First-principles data

Compound & Symmetry & Case & experimental value & Theory & Volume [Å³/atom] \\
\hline
W$_{0.238}$Mo$_{0.762}$S$_2$ & P6$_3$/mmc & random substitutional alloy & - & r2SCAN+rVV10 & 18.1 \\
Bi2Te1.467Se1.533 & R-3m & random alloy & - & r2SCAN+rVV10 & 32.1 \\
A-site-ordered spinel CuInCr$_4$Se$_8$ & - & - & - & DFT-r2SCAN & 21.5 \\
Sr$_2$ZnTeO$_6$ & C2/m & - & - & DFT-r2SCAN & 12.6 \\
Sc0.733Zr0.267Si & Cmcm & random alloy & - & DFT-r2SCAN & 17.9 \\
orthorhombic ZrMo$_2$O$_8$ & - & - & volume = 17.87 Å³/atom (diffraction) & DFT-r2SCAN & 18.1 \\
RbAcSnS$_3$ & P2$_1$/m & - & - & r2SCAN+rVV10 & 33.6 \\
YWN$_2$ & Pnma & - & - & DFT-r2SCAN & 12.0 \\
ZnIn$_2$SeTe$_3$ & I$\bar{4}$ & random substitutional alloy & - & r2SCAN+rVV10 & 31.8 \\
Pb0.743Ca0.257Te & Fm-3m & random alloy & - & r2SCAN+rVV10 & 33.8 \\
Ac$_2$GeAt$_2$ & R$\bar{3}$m & - & - & r2SCAN+rVV10 & 42.6 \\
Ba$_{0.9}$Ca$_{0.1}$MoO$_4$ & I4$_1$/a & random substitutional alloy & - & DFT-r2SCAN & 16.4 \\
Ba$_3$In$_4$O$_9$ & R32 & - & - & DFT-r2SCAN & 15.4 \\
stibnite Sb2S3 & Pnma & - & volume = 24.41 Å³/atom (diffraction) & r2SCAN+rVV10 & 24.7 \\
YCoC & P42/mmc & - & - & DFT-r2SCAN & 15.3 \\
Ni$_{0.25}$Mg$_{0.75}$WO$_4$ & P2/c & random substitutional alloy & - & r2SCAN+U & 10.9 \\